In experiments on Be4B (P4/nmm), a = 3.369, c = 7.05 Å (diffraction) and the density is 1.94 g/cm³ (tetragonal, theoretical density).
Task: estimate the r2SCAN result for Be4B (space group P4/nmm).
Answer: lattice constant a 3.344 Å, lattice constant c 7.024 Å, density 1.982 g/cm³, mean distance to the nearest neighbour 1.980 Å and shortest distance between two atoms 1.924 Å